M'-type YTaO4 by HSE06@PBE → calculated Eg^dir 6.310 eV; vs experiment: YTaO4 (C2/c): optical gap = 5.0 eV (single crystal, absorption edge from Tauc plots of polarized transmittance)
VAlO3 (space group R3c), spins ferromagnetic by DFT (r2SCAN) (remark: doubtful: it includes the strain energy of another functional's geometry) → E_form -2.88 eV per atom